Simulation summary

crystal & space group & case & theory & theoretical band gap [eV] & measured \\
\hline
C5N4 & R3c, #161 & at p = 0.5 GPa & HSE06+D3 & 7.5 & - \\
antifluorite Mg2Si & - & ε_biax = +2% in the (111) plane, all other strains zero & sX-LDA & 0.2 & unstrained Mg2Si (antifluorite, Fm-3m): band gap = 0.77 eV (0 K) \\
Pt3Pd5 & R-3m, #166 & - & HSE & 0.0 & - \\
ZnTe & P6_3/mmc, #194 & - & HSE12 & 0.0 & ZnTe (F-43m): band gap = 2.39 eV (2 K) \\
Sr2P & Pnnm, #58 & - & HSE12s & 0.0 & - \\
AgYAl & P63/mmc & - & HSE & 0.0 & - \\
Fr6Se2IBr & P-6m2, #187 & biaxially strained by +2% in the (0001) plane & HSE & 1.9 & - \\
Sr2NiP & Amm2 & on the lattice of Ca2NiP & HSE & 0.0 & - \\
Ga2GeSb2Te7 & P-3m1 & - & HSE & 0.0 & - \\
BaAlZn2Ga2 & P-3m1 & on the lattice of BaMgZn2Ga2 & PBEsol+D3(BJ) & 0.0 & - \\
Ca2Cd2SiGe & Imma, #74 & - & HSE & 0.0 & - \\
Cd3HgS3Te & R3m, #160 & - & LC-ωPBE & 5.9 & - \\
TiSiC2 & P-4m2, #115 & under uniaxial strain of -2% in the [001] direction & GW (G0W0 from PBEsol) & 0.9 & - \\
LiTeO3F & C2/m & - & GGA-PBEsol & 2.4 & - \\
Ag5Au & Pmmm, #47 & - & r²SCAN+SOC & 0.0 & - \\
Ba4CoCuO6 & C2/m, #12 & - & HISS & 3.2 & - \\